DFT results

Ag2GaAlO4 (P-3m1), Sc substituting for Al, 1 in 4 by mBJ -> calculated max. energy gap near EF 1.857 eV, calculated energy gap between occupied and unoccupied states 1.857 eV
GeSi2O6 (C2), Sb_Ge, 1 of 4 replaced by DFT-r2SCAN -> calculated max. energy gap near EF 2.443 eV, calculated energy gap between occupied and unoccupied states 1.254 eV
w-boron nitride (P63mc) by HSE06@PBE -> calculated max. energy gap near EF 6.602 eV, calculated energy gap between occupied and unoccupied states 6.602 eV [observed: BN (hexagonal, P63/mmc): band gap 5.96 eV]
GaIn2P2As (Imm2), neutral P_Ga, calculated in a cell of 30 atoms by HSE06@PBE (remark: doubtful) -> calculated max. energy gap near EF 0.703 eV
InGaPAs (R3m), neutral P-on-Ga antisite, 28-atom cell by PBE0@PBE -> calculated max. energy gap near EF 1.105 eV, calculated energy gap between occupied and unoccupied states 1.105 eV
gallium fluoride (R-3c), S_F, with 4.17% sulfur by HSE06@PBE (remark: doubtful) -> calculated max. energy gap near EF 2.935 eV [observed: undoped GaF3 (rhombohedral, R-3c): band gap 9.6 eV]
indium gallium aluminum arsenide InGaAlAs3 (P3m1), neutral Ga_Al, calculated in a cell of 24 atoms by DFT-HSE06 -> calculated max. energy gap near EF 0.978 eV, calculated energy gap between occupied and unoccupied states 0.978 eV
strontium phosphide Sr3P4 (Cc), Se_P (8-fold site), 1 of 16 replaced by DFT-PBE -> calculated max. energy gap near EF 0.360 eV, calculated energy gap between occupied and unoccupied states 0.000 eV
zinc-blende AlP (F-43m), S substituting for P, 1 in 27 by DFT-r2SCAN -> calculated max. energy gap near EF 1.924 eV, calculated energy gap between occupied and unoccupied states 0.000 eV [observed: undoped AlP (F-43m): band gap 2.5 eV (0 K)]
SnMg2SiN4 (I-4), neutral Si_Sn, calculated in a cell of 32 atoms by HSE06@PBE -> calculated max. energy gap near EF 3.366 eV, calculated energy gap between occupied and unoccupied states 3.366 eV
sodium tantalum niobium oxide Na2TaNbO6 (R-3), neutral Na_Ta, calculated in a cell of 40 atoms by B3LYP -> calculated max. energy gap near EF 2.286 eV, calculated energy gap between occupied and unoccupied states 0.000 eV, total magnetic moment per cell 4 μB, largest single-site spin moment (m_max) 0.427 μB
lead zirconium titanium oxide Pb3ZrTi2O9 (Cm) by DFT-PBEsol -> calculated max. energy gap near EF 2.083 eV, calculated energy gap between occupied and unoccupied states 2.083 eV
tetragonal silver indium sulfide by r2SCANh -> calculated max. energy gap near EF 1.429 eV, calculated energy gap between occupied and unoccupied states 1.429 eV [observed: band gap 1.87 eV (tetragonal chalcopyrite)]
zirconium titanate (P2/c), neutral Vac_Ti, calculated in a cell of 36 atoms by DFT-HSE06 -> calculated max. energy gap near EF 2.199 eV, calculated energy gap between occupied and unoccupied states 1.115 eV, total magnetic moment per cell 4 μB, largest single-site spin moment (m_max) 0.783 μB [observed: undoped ZrTiO4 (alloy, Pbcn): band gap 3.65 eV (diffuse reflectance at room temperature)]
WMoS3Te (P3m1), In substituting for W, 1 in 4 by DFT-PBEsol (remark: doubtful) -> calculated max. energy gap near EF 0.389 eV
gallium aluminum phosphide Ga5AlP6 (P3m1) by DFT-PBEsol -> calculated max. energy gap near EF 1.437 eV, calculated energy gap between occupied and unoccupied states 1.437 eV